## Bi₂O₂Se (I4/mmm)
hybrid DFT (HSE06) results
lattice constant a: 3.876 Å
lattice constant c: 12.25 Å
measured: a = 3.891, c = 12.21 Å (quoted from Boller 1973)

## Sr₂Ag₂NiO₂Se₂ (I4/mmm)
DFT (r2SCAN) results
lattice constant a: 4.085 Å
lattice constant c: 19.51 Å
density: 6.522 g/cm³
mean distance to the nearest neighbour: 2.491 Å
shortest distance between two atoms: 2.043 Å
measured: a = 4.094 Å (powder)